{"compound": "(10-10)-oriented Pb₂MgSe₃ surface", "space_group": "#164", "system": "thickness t = 7.2 Å", "method": "GW (G0W0@r2SCAN)", "computed band gap [eV]": 2.12}
{"compound": "LaRhPdP2", "space_group": "P4/nmm", "system": "(100) surface, 6.3 Å film", "method": "rVV10", "work function [eV]": 4.12}
{"compound": "(110)-oriented In₂GeSTe₂ surface", "space_group": "#107", "system": "thickness t = 11.8 Å", "method": "HISS", "remark": "doubtful", "work function [eV]": 4.22}
{"compound": "baddeleyite TiO₂", "system": "In_Ti, 1-in-8 replacement", "method": "r2SCANh", "remark": "doubtful: the moment doesn't fit the electron count, so bands are partly filled on this k-mesh", "computed widest gap near the Fermi level [eV]": 2.959, "computed gap between filled and empty levels [eV]": 0.000, "net spin moment of the cell [μB]": 0.833, "largest spin moment on one atom [μB]": 0.162, "experimental value": "undoped TiO2 (anatase, I41/amd): band gap = 3.2 eV"}
{"compound": "W₂AgYO₈", "space_group": "#12", "system": "Ag_W⁰ (4-fold site), 24-site supercell", "method": "DFT (r2SCAN)", "net spin moment of the cell [μB]": 1, "largest spin moment on one atom [μB]": 0.214}
{"compound": "ordered Ba₀.₅Sr₀.₅", "system": "slab model of the (001) surface, thickness t ≈ 10 Å", "method": "BEEF-vdW", "work function [eV]": 2.60}
{"compound": "(11-20)-oriented beta-SrCN₂ surface", "system": "thickness t = 7.9 Å", "method": "DFT (r2SCAN)", "computed band gap [eV]": 2.99}
{"compound": "La3AuAg3", "space_group": "Imm2", "system": "(010) surface, 9.4 Å film", "method": "r2SCAN+SOC", "work function [eV]": 3.25}
{"compound": "Ta3W", "space_group": "R-3m", "method": "DFT (r2SCAN)", "density of states within about 0.4 eV of the Fermi level [states/eV per atom]": 1.049}
{"compound": "Co₇Zr₄Ge₆", "space_group": "#229", "system": "V_Zr⁰, 34-atom supercell, referenced to the pure elements", "method": "DFT (PBEsol)", "formation energy [eV]": 3.67}
{"compound": "CuSn4", "space_group": "Ccce", "method": "DFT (PBEsol)", "computed band gap [eV]": 0.00}
{"compound": "ω-Ti", "system": "Sr_Ti (11-fold site), 1-in-36 replacement", "method": "DFT (PBEsol)", "substitution energy [eV]": 3.22}
{"compound": "Cd₆S₂Se₃Te", "space_group": "#157", "system": "V_Cd⁰ (next to 2 S, 1 Se and 1 Te), 36-site supercell", "method": "optB86b-vdW", "remark": "doubtful: the moment doesn't fit the electron count, so bands are partly filled on this k-mesh", "net spin moment of the cell [μB]": 0.991, "largest spin moment on one atom [μB]": 0.260}
{"compound": "(001)-oriented CaRb₂Br₄ surface", "space_group": "#12", "system": "thickness t = 8.1 Å", "method": "hybrid DFT (HSE06)", "mean distance to the nearest neighbour [Å]": 3.012, "distance between the film's outermost nuclei [Å]": 5.400, "shortest distance between two atoms [Å]": 2.850}
{"compound": "InAl₂Ga₃Sb₃As₃", "space_group": "#1", "method": "hybrid DFT (HSE06)", "computed band gap [eV]": 0.69}
{"compound": "Al₂VTi", "space_group": "#123", "system": "Nb_Ti, 1-in-9 replacement", "method": "DFT (r2SCAN)", "density of states within about 0.4 eV of the Fermi level [states/eV per atom]": 0.680}
{"compound": "Mg₂SiO₄", "space_group": "#227", "system": "Br_O, 1-in-32 replacement", "method": "DFT (r2SCAN)", "net spin moment of the cell [μB]": 1, "largest spin moment on one atom [μB]": 0.122}
{"compound": "Co₈Ir", "space_group": "#139", "method": "BEEF-vdW", "remark": "doubtful: it includes the strain energy of another functional's geometry", "formation energy [eV/atom]": 0.06}
{"compound": "Ni2ZrGe2", "space_group": "I4/mmm", "system": "(100) surface, 3.8 Å film", "method": "HSE12s", "computed band gap [eV]": 0.00}
{"compound": "(001)-oriented NiBa₂O₄ surface", "space_group": "#139", "system": "thickness t = 6.4 Å", "method": "DFT (r2SCAN)", "mean distance to the nearest neighbour [Å]": 2.135, "distance between the film's outermost nuclei [Å]": 3.743, "shortest distance between two atoms [Å]": 1.872}
{"compound": "La₈N₂P₄BiSb", "space_group": "#38", "method": "DFT (PBEsol)", "formation energy [eV/atom]": -1.39}
{"compound": "Ni₉Y₂La", "space_group": "#12", "method": "WC", "density of states within about 0.4 eV of the Fermi level [states/eV per atom]": 1.028}
{"compound": "PdY₄S₂", "space_group": "#63", "system": "Cᵢ⁰, 28-site supercell", "method": "DFT (PBEsol)", "remark": "doubtful: it relaxed to a cell whose proportions differ from the given one's by over 8%", "density of states within about 0.4 eV of the Fermi level [states/eV per atom]": 0.624}
{"compound": "NiPt₆W", "space_group": "#123", "system": "Hᵢ⁰, 32-site supercell", "method": "DFT (r2SCAN)", "largest shift of a host atom [Å]": 0.067}
{"compound": "(101)-oriented Ir₃Hf₂Mg surface", "space_group": "#123", "system": "thickness t = 9.0 Å", "method": "MS0", "remark": "doubtful: it includes the strain energy of another functional's geometry", "surface energy [J/m2]": 2.52}
{"compound": "(110)-oriented Pt₂Ta surface", "space_group": "#139", "system": "thickness t = 11.9 Å", "method": "HSE03+SOC", "computed band gap [eV]": 0.00}
{"compound": "(11-20)-oriented V₂CSn MAX phase surface", "system": "thickness t = 4.6 Å", "method": "r2SCAN+D3(BJ)-ATM+SOC", "density of states within about 0.2 eV of the Fermi level [states/eV per atom]": 0.815}
{"compound": "Cd5Zn2Se7", "space_group": "Cm", "system": "As substituting for Se (site 1 of 7), 1 in 21", "method": "DFT (r2SCAN)", "lattice constant a [Å]": 7.310, "lattice constant b [Å]": 4.220, "lattice constant c [Å]": 24.63, "mean distance from the doped site to its 4 nearest neighbours [Å]": 2.580, "change in volume per atom [%]": -0.167}
{"compound": "Hf2ZnC", "space_group": "R-3m", "system": "neutral C vacancy, 28-atom cell, from the pure elements", "method": "hybrid DFT (HSE06)", "remark": "doubtful: it includes the strain energy of another functional's geometry", "formation energy [eV]": 3.14}
{"compound": "A15 NiV₃", "system": "Sb_Ni, 1-in-8 replacement", "method": "mBEEF", "remark": "doubtful: it includes the strain energy of another functional's geometry", "substitution energy [eV]": 0.39}
{"compound": "ZrLi₂Rb₂Te₄", "space_group": "#5", "system": "Zr_Li⁰ (site 2 of 2), 36-atom supercell, referenced to the pure elements", "method": "MACE-MPA-0+D3(BJ) (machine-learned potential)", "formation energy [eV]": 1.05}
{"compound": "K₃H₂F", "space_group": "#71", "system": "O_F, 1-in-5 replacement", "method": "hybrid DFT (HSE06)", "substitution energy [eV]": 4.15}